DFT results

MgPb4Se3Te2 (R3m) / GFN1-xTB (tight binding) / G_VRH 28.01 GPa / Young's modulus E in the Hill approximation 74.35 GPa / VRH Poisson's ratio 0.327 / longitudinal sound speed in the polycrystalline material 3.593 km s⁻¹ / transverse wave speed cT in a polycrystalline solid 1.821 km s⁻¹ / ΘD (elastic) 204.0 K
VScCl8 (P2) / PBE+D3(BJ) / G_VRH 5.28 GPa / Young's modulus E in the Hill approximation 14.03 GPa
CsOs2S6 (Fd-3m) / PET-OMat-S (machine-learned potential) / G_VRH 31.95 GPa / Young's modulus E in the Hill approximation 82.00 GPa / elastic stiffness coefficient c11 102.4 GPa / elastic stiffness coefficient c12 43.43 GPa / elastic stiffness coefficient c44 33.69 GPa / VRH Poisson's ratio 0.283
ordered Sc0.75Al0.25N (P-6m2) / PET-OMAD-S (machine-learned potential) / G_VRH 78.64 GPa / Young's modulus E in the Hill approximation 204.6 GPa / VRH Poisson's ratio 0.301 / longitudinal sound speed in the polycrystalline material 8.696 km s⁻¹ / transverse wave speed cT in a polycrystalline solid 4.641 km s⁻¹ / ΘD (elastic) 667.1 K
CoRhPt2Cu2 (Pmm2) / PET-OMat-S (machine-learned potential) / G_VRH 72.74 GPa / Young's modulus E in the Hill approximation 193.6 GPa / VRH Poisson's ratio 0.331 / longitudinal sound speed in the polycrystalline material 4.549 km s⁻¹ / transverse wave speed cT in a polycrystalline solid 2.287 km s⁻¹ / ΘD (elastic) 320.6 K
HgTe (F-43m) / DFT (LDA) / G_VRH 14.80 GPa / Young's modulus E in the Hill approximation 40.13 GPa / elastic stiffness coefficient c11 57.29 GPa / elastic stiffness coefficient c12 40.82 GPa / elastic stiffness coefficient c44 21.90 GPa / VRH Poisson's ratio 0.356 [observed: shear modulus 14.7 GPa, Young's modulus 39.4 GPa (290 K, Hill average from single-crystal stiffnesses), C11 53.6 GPa (cubic), C12 38.1 GPa (zincblende, 290 K), C44 20.4 GPa (single crystal, 290 K), Poisson's ratio 0.344 (isotropic average of measured elastic constants)]
CuAu-ordered Ga2PAs (P-4m2) / GFN1-xTB (tight binding) / G_VRH 32.65 GPa / Young's modulus E in the Hill approximation 83.52 GPa / elastic stiffness coefficient c11 112.3 GPa / elastic stiffness coefficient c12 29.88 GPa / elastic stiffness coefficient c13 46.94 GPa / elastic stiffness coefficient c33 94.23 GPa
ZnSiN2 (R3m) / PET-OMat-S (machine-learned potential) / G_VRH 91.02 GPa / Young's modulus E in the Hill approximation 229.8 GPa / elastic stiffness coefficient c11 303.8 GPa / elastic stiffness coefficient c12 100.0 GPa / elastic stiffness coefficient c13 76.91 GPa / elastic stiffness coefficient c33 336.4 GPa
Pt2CoCu9 (P4/mmm) / MACE-MPA-0 (machine-learned potential) / G_VRH 56.45 GPa / Young's modulus E in the Hill approximation 150.4 GPa / elastic stiffness coefficient c11 187.8 GPa / elastic stiffness coefficient c12 130.4 GPa / elastic stiffness coefficient c13 131.8 GPa / elastic stiffness coefficient c33 183.8 GPa
MoHf3N2 (Imm2) / MACE-MPA-0 (machine-learned potential) / G_VRH 82.38 GPa / Young's modulus E in the Hill approximation 215.6 GPa / VRH Poisson's ratio 0.308 / longitudinal sound speed in the polycrystalline material 4.906 km s⁻¹ / transverse wave speed cT in a polycrystalline solid 2.583 km s⁻¹ / ΘD (elastic) 350.4 K
As2Sb2S3Te3 (C2/m) / PBE+D3(BJ) / G_VRH 25.92 GPa / Young's modulus E in the Hill approximation 63.29 GPa
WZ InAs / GFN1-xTB (tight binding) / G_VRH 14.91 GPa / Young's modulus E in the Hill approximation 40.91 GPa / total energy per atom referenced to the zinc-blende (B3) structure -3.07 meV atom⁻¹ / VRH Poisson's ratio 0.372 / Vickers hardness (empirical model) 2.252 GPa / longitudinal sound speed in the polycrystalline material 3.608 km s⁻¹ [observed: InAs (F-43m): Young's modulus 76 GPa (polycrystal), Poisson's ratio 0.28 (polycrystal), longitudinal speed of sound 4.35 km/s; InAs (zinc blende, F-43m): microindentation hardness 330 kgf/mm² (20 g load, PMT-3 microhardness tester); InAs (zincblende, F-43m): shear modulus 31.4 GPa (isotropic polycrystal average)]
CoIrRu2 (P3m1) / MACE-MPA-0 (machine-learned potential) / G_VRH 168.9 GPa / Young's modulus E in the Hill approximation 428.8 GPa / elastic stiffness coefficient c11 603.5 GPa / elastic stiffness coefficient c12 206.0 GPa / elastic stiffness coefficient c13 170.7 GPa / elastic stiffness coefficient c33 504.5 GPa
WSiC2 (R3m) / PET-MAD-S 1.6 (machine-learned potential) / G_VRH 112.6 GPa / Young's modulus E in the Hill approximation 291.6 GPa / elastic stiffness coefficient c11 403.4 GPa / elastic stiffness coefficient c12 137.5 GPa / elastic stiffness coefficient c13 141.6 GPa / elastic stiffness coefficient c33 496.7 GPa
GaInSc2O6 (P-3m1) / MACE-MPA-0+D3(BJ) (machine-learned potential) / G_VRH 44.20 GPa / Young's modulus E in the Hill approximation 121.1 GPa / elastic stiffness coefficient c11 230.3 GPa / elastic stiffness coefficient c12 188.2 GPa / elastic stiffness coefficient c13 81.12 GPa / elastic stiffness coefficient c33 245.6 GPa
Al3P2As (Imm2) / PET-OMat-S+D3(BJ) (machine-learned potential) / G_VRH 43.86 GPa / Young's modulus E in the Hill approximation 111.9 GPa / VRH Poisson's ratio 0.276 / Vickers hardness (empirical model) 6.623 GPa / longitudinal sound speed in the polycrystalline material 7.032 km s⁻¹ / transverse wave speed cT in a polycrystalline solid 3.913 km s⁻¹
MgCa3O4 (P4/mmm) / SevenNet-0 (machine-learned potential) / G_VRH 69.97 GPa / Young's modulus E in the Hill approximation 172.7 GPa / elastic stiffness coefficient c11 200.1 GPa / elastic stiffness coefficient c12 58.48 GPa / elastic stiffness coefficient c13 63.24 GPa / elastic stiffness coefficient c33 202.8 GPa
Cd2AsI (P3m1) / DFT-PBE / G_VRH 5.84 GPa / Young's modulus E in the Hill approximation 15.60 GPa / elastic stiffness coefficient c11 49.26 GPa / elastic stiffness coefficient c12 27.94 GPa / elastic stiffness coefficient c13 4.23 GPa / elastic stiffness coefficient c33 12.91 GPa
PdNiGe2 (P21/c) / SevenNet-0 (machine-learned potential) / G_VRH 20.21 GPa / Young's modulus E in the Hill approximation 57.32 GPa
RhCuAl3 (P-3m1) / SevenNet-l3i5 (machine-learned potential) / G_VRH 39.88 GPa / Young's modulus E in the Hill approximation 108.4 GPa / elastic stiffness coefficient c11 175.3 GPa / elastic stiffness coefficient c12 101.7 GPa / elastic stiffness coefficient c13 89.61 GPa / elastic stiffness coefficient c33 252.1 GPa
TiSn2Ba3O9 (P4/mmm) / MACE-MPA-0 (machine-learned potential) / G_VRH 87.42 GPa / Young's modulus E in the Hill approximation 217.3 GPa / elastic stiffness coefficient c11 251.4 GPa / elastic stiffness coefficient c12 82.65 GPa / elastic stiffness coefficient c13 84.82 GPa / elastic stiffness coefficient c33 260.8 GPa
NbAl2SbO8 (Cm) / MACE-MPA-0 (machine-learned potential) / G_VRH 72.80 GPa / Young's modulus E in the Hill approximation 190.4 GPa / VRH Poisson's ratio 0.307 / longitudinal sound speed in the polycrystalline material 7.638 km s⁻¹ / transverse wave speed cT in a polycrystalline solid 4.027 km s⁻¹ / ΘD (elastic) 581.9 K
TaScP2 (P3m1) / PET-MAD-S 1.6 (machine-learned potential) / G_VRH 75.02 GPa / Young's modulus E in the Hill approximation 188.6 GPa / maximum zone-centre vibrational frequency of the computational cell 437.2 cm-1 / E_rel (reference: P-6m2 ordering, 30% unlike pairs) 20.62 meV atom⁻¹
LiFeAsO4 (I-4) / PET-OMat-S (machine-learned potential) / G_VRH 15.80 GPa / Young's modulus E in the Hill approximation 43.02 GPa / elastic stiffness coefficient c11 72.37 GPa / elastic stiffness coefficient c12 41.44 GPa / elastic stiffness coefficient c13 46.96 GPa / elastic stiffness coefficient c33 54.21 GPa
VTaBe2P2 (P-6m2) / MACE-MPA-0 (machine-learned potential) (remark: doubtful: it relaxed to a cell whose proportions differ from the given one's by over 8%) / G_VRH 151.4 GPa / Young's modulus E in the Hill approximation 352.4 GPa / elastic stiffness coefficient c11 405.5 GPa / elastic stiffness coefficient c12 86.11 GPa / elastic stiffness coefficient c13 87.56 GPa / elastic stiffness coefficient c33 268.5 GPa
CsSnBr3 (Pm-3m), on the lattice of CsSnI3 / PET-OMat-S (machine-learned potential) / G_VRH 5.07 GPa / Young's modulus E in the Hill approximation 12.15 GPa / elastic stiffness coefficient c11 15.44 GPa / elastic stiffness coefficient c12 2.34 GPa / elastic stiffness coefficient c44 4.27 GPa / VRH Poisson's ratio 0.198
InNi2Ti2P (R3m), constrained to the Ti2Ni2AlP lattice / PET-OMat-S+D3(BJ) (machine-learned potential) / G_VRH 80.79 GPa / Young's modulus E in the Hill approximation 213.3 GPa / elastic stiffness coefficient c11 294.9 GPa / elastic stiffness coefficient c12 140.5 GPa / elastic stiffness coefficient c13 148.5 GPa / elastic stiffness coefficient c33 314.6 GPa
Al8Co2ZnCa (Cmmm) / MACE-MPA-0 (machine-learned potential) / G_VRH 40.78 GPa / Young's modulus E in the Hill approximation 104.3 GPa
Zn4S3Te (P3m1) / Stillinger-Weber (force field) / G_VRH 35.87 GPa / Young's modulus E in the Hill approximation 96.79 GPa / elastic stiffness coefficient c11 188.2 GPa / elastic stiffness coefficient c12 96.95 GPa / elastic stiffness coefficient c13 71.56 GPa / elastic stiffness coefficient c33 131.6 GPa
rock-salt BeSe / DFT-r2SCAN / G_VRH 69.24 GPa / Young's modulus E in the Hill approximation 166.1 GPa / total energy per atom referenced to the zinc-blende (B3) structure 611.0 meV atom⁻¹ / VRH Poisson's ratio 0.199 / longitudinal sound speed in the polycrystalline material 6.123 km s⁻¹
ordered Sn0.125Si0.875 (Pm) / DFT-PBE / G_VRH 52.54 GPa / Young's modulus E in the Hill approximation 128.7 GPa
BaHgO2 (R-3m) / DFT-PBEsol / G_VRH 12.08 GPa / Young's modulus E in the Hill approximation 33.66 GPa / elastic stiffness coefficient c11 64.36 GPa / elastic stiffness coefficient c12 31.47 GPa / elastic stiffness coefficient c13 45.02 GPa